PBE gives a neutral Zn-on-Mg antisite (site 1 of 2) in Mg3ZnO4 [P-6m2] (32-atom cell) a mean outward displacement of first-shell atoms from the defect site of 0.029 Å and a largest displacement magnitude among host-lattice atoms of 0.049 Å.
PBE predicts that substitutional Ge on the Al site in ordered In0.25Ga0.25Al0.5Sb [P-4m2, #115] (1 of 8 replaced) has a lattice parameter a of 4.489 Å, a unit cell dimension c of 12.66 Å, a doped-site bond distance d_avg, averaged over the 4 nearest neighbours of 2.765 Å and a lattice volume change on a per-atom basis of 0.808 %.
PET-OMat-S (machine-learned potential) predicts that Sn5SeTe4 [R-3m] has a cell volume per atom of 31.8 Å³ per atom.
rigid-ion Morse (force field) predicts that the (100) facet of Sr2TiSnO6 [P4/mbm, #127] (11.3 Å thick layer) has a surface energy of 1.66 J m⁻².
revPBE predicts that ordered Cd2P3I0.5Cl0.5 [C2, #5] has a cell volume per atom of 24.8 Å³ per atom.
When GaAs (F-43m) is measured, the longitudinal speed of sound is 5.2 km/s (cubic), the transverse speed of sound is 3.35 km/s (300 K) and the Debye temperature is 345 K (calorimetric, low-temperature T^3 limit of the heat capacity). PBEsol gives ZB gallium arsenide a polycrystalline P-wave velocity of 4.888 km/s, a S-wave velocity of the polycrystalline material of 2.847 km/s and a Θ_D (elastic) of 332.2 K.
PBEsol gives substitutional Sn on the Co site in rhombohedral perovskite lanthanum cobaltite (1 of 8 replaced) a lattice parameter a of 5.462 Å, a unit cell dimension c of 13.09 Å, a doped-site bond distance d_avg, averaged over the 6 nearest neighbours of 2.035 Å and a lattice volume change on a per-atom basis of 4.376 %.
PBEsol gives the (010) facet of ordered In0.5Ga0.25Al0.25As0.75P0.25 [Cm, #8] (6.2 Å thick layer) an ionization potential of 5.14 eV.
r2SCAN+rVV10 gives the (010) surface of In2GaAsSb2 [Imm2] (19.9 Å film) an electron affinity of 4.55 eV.
PBEsol gives a neutral Ga monovacancy in ordered Ga0.5Al0.5P [R3m, #160] (+4.5% biaxial strain in the (0001) plane (cubic {111}), 28-atom supercell) a M_tot per cell of 2.926 Bohr magnetons and a largest local spin magnetic moment μ_spin of 0.280 Bohr magnetons.
r²SCAN predicts that Sb substituting for Ge in Pt4GeSi [Cmmm] (1 in 4) has a lattice parameter a of 5.607 Å, a length of lattice vector b of 6.237 Å, a unit cell dimension c of 5.636 Å, a doped-site bond distance d_avg, averaged over the 8 nearest neighbours of 2.633 Å and a lattice volume change on a per-atom basis of 2.463 %.
LDA predicts that substitutional Sn on the In site (site 1 of 5) in In5BN4P2 [P3m1, #156] (1 of 15 replaced) (remark: doubtful: it includes the strain energy of another functional's geometry) has a ΔE_sub of 0.67 eV.
PBE predicts that the (100) surface of Co2NiSi6 [Immm] (5.6 Å film) has a work function Φ of 4.89 eV.
PBE+D3(BJ) predicts that a two-dimensional (2D) nanosheet of CdCl2-type magnesium chloride (3-layer stack) has an electron affinity of 2.30 eV.
r²SCAN predicts that a sheet of As [Cmce] (3 layers) has a density of states within about 0.2 eV of the Fermi energy of 0.051 states/eV per atom.
r2SCAN+rVV10 predicts that the (11-20) facet of magnesium silicon nitride (MgSiN2) [R-3m, #166] (4.2 Å thick layer) has an ionization potential of 4.13 eV.
PBE predicts that a neutral Li interstitial in β-silicon nitride (periodic cell with 28 atoms) has a largest displacement magnitude among host-lattice atoms of 0.066 Å.
MACE-MPA-0 (machine-learned potential) predicts that a neutral Bi monovacancy in rock-salt yttrium bismuthide (supercell of 32 atoms, under yttrium-rich conditions) has an E_f of 0.81 eV.
HSE06 gives AlIn5PNAs3Sb [P1, #1] (remark: doubtful: the step to a band edge, which was taken from another method's bands, may not hold here) a theoretical electronic band gap of 0.00 eV.
PBEsol gives the (0001) surface of TiW2 [P-3m1] (16.5 Å film) a surface energy of 3.98 J m⁻².
As measured, Al1.5Ga0.5O3 (alloy, R-3c) has a band gap of 7.88 eV (film, XPS energy-loss onset). PBEsol gives ordered Al1.5Ga0.5O3 [Cm, #8] a theoretical largest eigenvalue gap in the neighborhood of the Fermi level of 3.587 eV and a theoretical electronic gap between occupied and empty levels of 3.587 eV.
r2SCAN+rVV10 gives a two-dimensional (2D) nanosheet of 2H-tungsten ditelluride (1-layer) a cleavage energy of 0.37 J m⁻².
revPBE gives Hf3ZrS8 [P-3m1] a CBM effective mass of 0.57 m₀.
PBEsol+U predicts that Pb6Zr3Ti3O16Cl2 [Cm] (middle pair) has a M_tot per cell of 2 Bohr magnetons and a largest local spin magnetic moment μ_spin of 0.569 Bohr magnetons.
r²SCAN predicts that substitutional Nb on the Hf site (site 1 of 2) in ordered Hf0.75Zr0.25O2 [Amm2, #38] (1 of 6 replaced) has a lattice parameter a of 3.574 Å, a length of lattice vector b of 7.145 Å, a unit cell dimension c of 10.32 Å, a doped-site bond distance d_avg, averaged over the 4 nearest neighbours of 2.006 Å and a lattice volume change on a per-atom basis of -0.436 %.
LDA gives substitutional Bi on the Ge site in a sheet of GeTiO3 (1 of 6 replaced) a M_tot per cell of 1 Bohr magnetons and a largest local spin magnetic moment μ_spin of 0.144 Bohr magnetons.
PBEsol gives the (010) facet of WRuO4 [Cmmm, #65] (6.8 Å thick layer) a surface energy of 1.23 J m⁻².
PBEsol predicts that the (010) facet of AuCuSn8 [C222, #21] (6.1 Å thick layer) (remark: doubtful) has a density of states within about 0.2 eV of the Fermi energy of 0.404 states/eV per atom.
PBEsol gives a neutral La interstitial in Ce2LaO3 [P-3m1] (24-atom cell, from the pure elements) an E_f of 8.54 eV.
rev-vdW-DF2 gives a two-dimensional (2D) nanosheet of NiIBr [R3m, #160] (1-layer) (remark: doubtful) an ionization potential of 5.18 eV.
MACE-MPA-0 (machine-learned potential) predicts that ordered ScTa0.5Nb0.5O4 [C2, #5] has an E_f of -3.22 eV per atom.
PBE gives AuGaSTe [R3m, #160] a density of states within about 0.2 eV of the Fermi energy of 0.130 states/eV per atom.